| Formula | Symmetry | Method | C33 [GPa] | C44 [GPa] | C66 [GPa] | observed |
|---|---|---|---|---|---|---|
| YB6 (yttrium hexaboride) | No. 221 | RPBE | 440 | 31.3 | 31.3 | - |
| pyrite-type ruthenium(IV) oxide | - | LAK | 410 | 162 | 162 | C44 144 GPa (Brillouin scattering) |
| zircon-type terbium vanadate | - | B3LYP | 312 | 48.6 | 19.0 | C66 13.1 GPa |
| γ-Ni31Si12 | - | HSEsol | 327 | 68.8 | 76.0 | - |
| AgAuTe4 | P2/c | rVV10 | 78.4 | 14.9 | 26.0 | - |
| chalcopyrite AGSe | No. 122 | optB86b-vdW | 63.5 | 13.4 | 24.7 | C33 70.7 GPa (inelastic neutron scattering), C44 21.2 GPa (inelastic neutron scattering), C66 24.7 GPa (inelastic neutron scattering) |
| WB4 (tungsten tetraboride) | No. 194 | rev-vdW-DF2 | 969 | 150 | 217 | - |
| Lu2O3 (lutetia) | No. 206 | BLYP | 222 | 75.6 | 75.6 | - |